Simulation summary

| formula | space group | case | functional | remark | result | expt. |
|---|---|---|---|---|---|---|
| LaZnAs2 | - | film with its surfaces parallel to the (100) planes, thickness ≈ 8 Å, indices referred to the ordered cell, Ag substituted for the outermost Zn | HSE | - | computed band gap 0.00 eV | - |
| TaWN2 | Cmc21, orthorhombic | Bi on the Ta site, on 1 of 8 sublattice sites | r2SCAN+rVV10+SOC | - | density of states within about 0.4 eV of the Fermi level 0.343 states/eV per atom | - |
| Hf3Ir3GaGe2 | P-62m, hexagonal | - | GGA-PBEsol | - | volume 16.1 Å³ per atom | - |
| calcium fluorotitanate (CaTiF6) | C2/m, monoclinic | (100) surface plane, film thickness 12.3 Å | r2SCAN+rVV10 | - | surface energy 0.38 J/m² | - |
| AuSn4Sb | C2/c | (001) surface, 5.9 Å film | GGA-PBEsol | - | mean distance to the nearest neighbour 2.835 Å; distance between the film's outermost nuclei 4.039 Å; shortest distance between two atoms 2.809 Å | - |
| GaAl2B2N5 | Imm2, orthorhombic | - | sX-LDA | - | computed band gap 3.71 eV | - |
| Ag5Sn | Cmmm | (010) surface, 12.1 Å film | MACE-MPA-0 (machine-learned potential) | - | surface energy 0.91 J/m² | - |
| (11-20) YZnAsO surface | R-3m, rhombohedral | film thickness 3.9 Å | r²SCAN | - | computed smallest direct gap 2.010 eV | bulk YZnAsO (P4/nmm): band gap 1.9 eV (optical) |
| ordered KTe0.5Se1.5 | P21/c, monoclinic | - | HSE | doubtful: it includes the strain energy of another functional's geometry | energy of formation -0.79 eV per atom | - |
| HfCo6Zn5 | - | film with its surfaces parallel to the (010) planes, thickness ≈ 12 Å, indexed as {110} in the underlying cubic cell, Li substituted for the outermost Zn | HISS | doubtful | work function 3.00 eV | - |
| (010) Ti3V2C5 surface | C2/m, monoclinic | film thickness 6.3 Å | r²SCAN | - | surface energy 1.54 J/m² | - |
| Hg2Zn4S5Se | P3m1, trigonal | neutral Hg vacancy (site 2 of 2), 36-atom supercell, referenced to the pure elements | r2SCAN+D3(BJ)-ATM | - | defect formation energy 2.44 eV | - |
| SrPb2Te2Se | Immm | - | PET-MAD-S 1.6 (machine-learned potential) | - | volume 33.8 Å³ per atom | - |
| (110) ordered InP0.5As0.5 surface | P4/mmm, tetragonal | film thickness 8.3 Å | PBEsol+D3(BJ) | - | density of states within about 0.2 eV of the Fermi level 0.719 states/eV per atom | - |
| Hg2GeTe4 | I-4, tetragonal | In on the Hg site (site 1 of 2), on 1 of 10 sublattice sites | TPSS | - | computed gap between filled and empty levels 0.000 eV | - |
| Ga7N2P3As2 | P1, triclinic | - | PBEsol0 | - | computed widest gap near the Fermi level 1.320 eV; computed gap between filled and empty levels 1.320 eV | - |
| (110) Mg2Si3O8 surface | C2/m, monoclinic | film thickness 9.4 Å | SevenNet-l3i5 (machine-learned potential) | - | surface energy 1.16 J/m² | - |
| (110) VWMoRu surface | F-43m, cubic | film thickness 10.8 Å | r2SCAN+SOC | - | work function 4.81 eV | - |
| ordered Sr0.5Ca1.5AuP | Cm, monoclinic | - | HSE | - | shear modulus (Hill average) 16.42 GPa; Young's modulus (Hill average) 42.52 GPa; energy of mixing from Sr2AuP and Ca2AuP in the R3m structure 5.363 meV/atom; Poisson's ratio (Hill average) 0.295; longitudinal speed of sound in a polycrystal 3.433 km/s; transverse speed of sound in a polycrystal 1.851 km/s | - |
| (0001) TaRh3 surface | P63/mmc, hexagonal | film thickness 6.6 Å | GGA-PBEsol | - | density of states within about 0.2 eV of the Fermi level 1.097 states/eV per atom | - |
| Ba4Zn4N | I4/mmm, tetragonal | neutral Zn self-interstitial, 36-atom host supercell | HSE | - | density of states within about 0.4 eV of the Fermi level 0.567 states/eV per atom | - |
| germanium(II) selenide (GeSe) | Cm, monoclinic | neutral Se vacancy (4-fold site), 30-atom host supercell | LC-ωPBE | - | computed widest gap near the Fermi level 4.631 eV; computed gap between filled and empty levels 4.631 eV | undoped GeSe (orthorhombic, Pnma): band gap 1.16 eV |
| NiAgIn4 | P4/mmm, tetragonal | - | r²SCAN | - | lattice constant a 4.422 Å; lattice constant c 6.632 Å | - |
| (001) V2Pt surface | Fmmm, orthorhombic | film thickness 5.9 Å | LDA | - | work function 5.11 eV | - |
| Pt5Al3 | Pbam | Ir substituting for Pt (next to 5 Al and 7 Pt), 1 in 20 | r²SCAN | - | substitution energy 0.37 eV | - |
| RbNiInCl6 | P312 | (11-20) surface, 12.7 Å film | HSE | - | electron affinity 3.97 eV | - |
| Sn3Br2I4 | P-3m1, trigonal | Se on the Br site, doped with 25% selenium | DD-r2SCANH | doubtful: the moment doesn't fit the electron count, so bands are partly filled on this k-mesh | computed widest gap near the Fermi level 1.131 eV; computed gap between filled and empty levels 0.000 eV; net spin moment of the cell 0.555 μB; largest spin moment on one atom 0.183 μB | - |
| (100) NbCoP surface | Pnma, orthorhombic | film thickness 9.1 Å | HSE | - | computed band gap 0.00 eV | - |
| VPt8 | I4/mmm | - | HSE | - | density of states within about 0.4 eV of the Fermi level 0.751 states/eV per atom | - |
| Cs2CaCd2O4 | C2/m, monoclinic | S on the O site (6-fold site), on 1 of 12 sublattice sites | HSE | - | lattice constant a 14.22 Å; lattice constant b 3.832 Å; lattice constant c 9.714 Å; mean distance from the doped site to its nearest neighbour 2.397 Å; change in volume per atom 5.585 % | - |
| TiMoAl6 | P4/mmm, tetragonal | neutral Al antisite on the Mo site, 32-atom host supercell | r2SCAN+SOC | - | density of states within about 0.4 eV of the Fermi level 0.316 states/eV per atom | - |
| CaAl4 | I4/mmm, tetragonal | La on the Ca site, on 1 of 9 sublattice sites | rVV10 | - | density of states within about 0.4 eV of the Fermi level 0.361 states/eV per atom | - |